Within r2SCAN0, sodium bromate (NaBrO3) (No. 198) is found to have an ε∞ of 2.49.
Experimentally, PbF2 (Fm-3m) has an electronic permittivity of 2.9 (fluorite, approximate value). beta-lead difluoride was studied in r2SCAN meta-GGA, where its ε∞ equals 3.17.
α-lithium zinc phosphate was studied in DFT-LDA, where its ε∞ equals 2.74.
As measured, KCoF3 (Pm-3m) has an electronic permittivity of 2.25 (cubic perovskite). Within PBEsol+U, cubic potassium cobalt trifluoride (r2SCAN-D4 optimized structure) (remark: on the structure from r²SCAN+D4) is found to have an ε∞ of 2.57.
Within HSEsol, NaBa4Sb3O12 (Im-3m) is found to have an ε∞ of 3.82.
samarium orthoaluminate (SmAlO3) (No. 62) was studied in B3LYP, where its ε∞ equals 3.87.
When MnWO4 (P2/c) is measured, the electronic permittivity is 6.25 (monoclinic wolframite-type, single crystal, along c, 10 K, polarized infrared reflectivity). manganese(II) tungstate (MnWO4) (No. 13) was studied in PBE0, where its ε∞ equals 4.56.
Within GGA-PBEsol, natisite-type Li2TiGeO5 is found to have an ε∞ of 3.77.
Within revPBE, ordered scheelite-type bismuth iron molybdate is found to have an ε∞ of 5.78.
In the lab, ZrSiO4 (I41/amd) shows an electronic permittivity of 3.84 (zircon, above 10^12 Hz). zirconium orthosilicate (ZrSiO4) (No. 141) was studied in revPBE, where its ε∞ equals 4.17.
hexagonal perovskite Ba5Ta4O15 was studied in BLYP, where its ε∞ equals 4.56.
Within BLYP, CoBr2 (P-3m1) (remark: it relaxed far from the starting structure) is found to have an ε∞ of 3.68.